First-principles data

Task: estimate the DFT-r2SCAN result for orthorhombic Ag3 Sb1 (Pmmn).
Answer: heat of formation 0.04 eV atom⁻¹
Measurements on it find a formation enthalpy of -0.5199 kJ/mol (powder).

Q: What does DFT-r2SCAN give for tetragonal Mo1 Pt1 Ta2 (P4/mmm)?
A: The heat of formation is -0.38 eV atom⁻¹.

Q: What does DFT-r2SCAN give for orthorhombic N6 Np3 P1 (Cmc2$_{1}$)?
A: The heat of formation is -1.37 eV atom⁻¹.

Q: What does DFT-r2SCAN give for monoclinic B1 Cs3 O12 Se3 (P2$_{1}$/c)?
A: The heat of formation is -1.40 eV atom⁻¹.

Task: estimate the DFT-r2SCAN result for Fe3Co (Pmma).
Answer: heat of formation -0.10 eV atom⁻¹

Task: estimate the r2SCAN+rVV10 result for Ag5Os2Cl12 (P-1).
Answer: heat of formation -0.61 eV atom⁻¹

Task: estimate the DFT-r2SCAN result for monoclinic Mn1 Ni1 P4 (P2/m).
Answer: heat of formation -0.42 eV atom⁻¹

Task: estimate the DFT-r2SCAN result for tetragonal Au4 Ca2 Ga3 Sc1 (P$\bar{4}$m2).
Answer: heat of formation -0.66 eV atom⁻¹